First-principles data

When Bi$_3$Ta$_{12}$O$_{32}$(AsO$_4$) in #8 is calculated with r²SCANh, the calculated band gap E$_g$ is 4.2 eV.

As measured, ZrSe3 (P21/m) has a volume of 23.89 Å³/atom (diffraction). We ran optB86b-vdW on ZrSe3 in P21/m and found that its mean atomic volume is 24 Å³/atom.

We ran r2SCAN on EuPd$_2$Al in #62 and found that its bulk modulus B is 86 GPa.

When interstitial Co in SnGe7Te8 in R3m is calculated with r²SCAN+rVV10, against HSE06's band edges, the acceptor transition level relative to the valence band maximum is 0.07 eV and the depth of the defect's deepest level from the nearer band edge is 0.07 eV.

When Ca$_3$In$_2$Br$_8$ in #12 is calculated with r²SCAN+rVV10, the bulk modulus B is 17 GPa.

When the point defect $\mathrm{Fe_{Ga}}$ in hexagonal digallium trisulfide in #169 is calculated with the study of a defect (r²SCAN, against HSE06's band edges), the defect formation energy for a midgap Fermi level, minimized over the allowed atomic chemical potentials is 0.48 eV.

We ran GW (G₀W₀@r²SCAN) on liberite (lithium beryllium silicate) and found that its calculated band gap E$_g$ is 9.8 eV.

When the (1 0 $\bar{1}$) facet of Ba$_2$MnO$_3$ in #15 is calculated with r2SCAN, the ionization potential is 2.4 eV.

When the (0 1 0) facet of TiTa$_2$Mo in #71 is calculated with r2SCAN, the F adsorption energy (r2SCAN) is -2.657 eV.

When Fe$_5$Al$_6$ in #139 (elements: metals) is calculated with r2SCAN, the minimum swap energy ΔE$_{swap}$ over pairs of unlike atoms is 0.73 eV.

We ran HSE06 on MgCdZn$_2$S$_4$ in #7 and found that its calculated minimum direct energy gap is 3.34 eV and its calculated E$_{gap}$ with SO coupling is 3.32 eV.

When the (10$\bar{1}$2) facet of Sm$_2$RhGe$_3$ in #194 is calculated with r2SCAN, the γ$_{surf}$ is 1.3 J/m2.